Simulation summary

formula & symmetry & system & method & remark & polycrystalline longitudinal elastic wave velocity v$_l$ [km/s] & polycrystalline transverse sound velocity [km/s] & θ$_D$ from elastic constants [K] & observed \\
\hline
CrS & P6$_3$/mmc & - & DFT (PBEsol) & not the ground state & 6.097 & 3.819 & 527.1 & - \\
MgMn$_3$Te$_4$ & P$\bar{4}$3m & - & PET-OMat-S (machine-learned potential) & not the ground state & 3.494 & 1.619 & 169.3 & - \\
TiCoCuZn & F$\bar{4}$3m & - & PET-OMat-S (machine-learned potential) & - & 5.045 & 2.195 & 314.4 & - \\
MnCoB$_2$ & Pmc2$_1$ & at p = 6 GPa & r2SCAN meta-GGA & - & 8.449 & 4.829 & 803.9 & - \\
Ba$_2$SrFeO$_6$ & Fm$\bar{3}$m & - & PET-OMat-S (machine-learned potential) & - & 5.295 & 2.779 & 371.3 & - \\
PdTe$_2$ & Pa$\bar{3}$ & - & DFT (PBEsol) & - & 3.925 & 1.829 & 213.5 & PdTe2 (trigonal CdI2 type, P-3m1): Debye temperature = 202 K (single crystal, calorimetric, thermal relaxation calorimetry) \\
Ta$_2$RuCo$_3$Ni$_2$ & Cmmm & - & r2SCAN meta-GGA & - & 5.643 & 3.141 & 449.2 & - \\
Lu$_6$In$_2$N & Fm$\bar{3}$m & - & PET-OMat-S (machine-learned potential) & - & 3.537 & 2.093 & 240.9 & - \\
TiTa$_2$Mo & F$\bar{4}$3m & - & r2SCAN meta-GGA & - & 4.542 & 1.960 & 256.3 & - \\
Ba$_4$Pd & Pm$\bar{3}$m & in the unit cell of Ba$_4$Ni & MACE-MPA-0 (machine-learned potential) & - & 2.548 & 1.309 & 117.3 & - \\
Pd$_3$Cd$_7$ & Im$\bar{3}$m & - & SevenNet-l3i5 (machine-learned potential) & - & 3.044 & 1.102 & 133.4 & - \\
V$_2$Pd$_2$GeSi & Pmc2$_1$ & in the unit cell of Ta$_2$Pd$_2$GeSi & DFT (PBEsol) & - & 4.952 & 2.393 & 323.8 & - \\
L12-ordered AgCu$_3$ & - & - & r2SCAN meta-GGA & - & 4.641 & 2.230 & 318.0 & - \\
InS & Fm$\bar{3}$m & at p = 1.5 GPa & PET-MAD-S 1.6 (machine-learned potential) & - & 4.069 & 2.161 & 257.4 & - \\
WC-type VC & - & - & r2SCAN meta-GGA & - & 9.454 & 5.351 & 842.8 & - \\
VGe$_2$ & I4/mmm & - & r2SCAN meta-GGA & - & 6.311 & 3.915 & 527.3 & - \\
PdSe$_2$ & Pa$\bar{3}$ & - & BEEF-vdW & - & 3.650 & 1.427 & 173.9 & - \\
SrPbGe$_2$O$_6$ & Fm$\bar{3}$m & - & WC & - & 6.630 & 3.934 & 579.0 & - \\
CrGaB2O6 & R-3 & - & DFT (PBEsol) & - & 8.800 & 4.954 & 801.3 & - \\
PbHg$_3$S$_4$ & P$\bar{4}$3m & - & MACE-MPA-0 (machine-learned potential) & - & 2.541 & 0.669 & 73.74 & - \\
Ta2MoFe & Fm-3m & - & MACE-MPA-0 (machine-learned potential) & - & 5.405 & 2.683 & 358.2 & - \\
ScNiZnAl & F$\bar{4}$3m & - & MACE-MPA-0 (machine-learned potential) & - & 5.473 & 2.803 & 378.9 & - \\
USb$_2$ & Pnma & - & DFT (PBEsol) & - & 3.579 & 1.950 & 218.6 & - \\
Fe14AlPb & Cmmm & on the lattice of Fe14AlGe & DFT (PBEsol) & - & 6.133 & 3.265 & 487.2 & - \\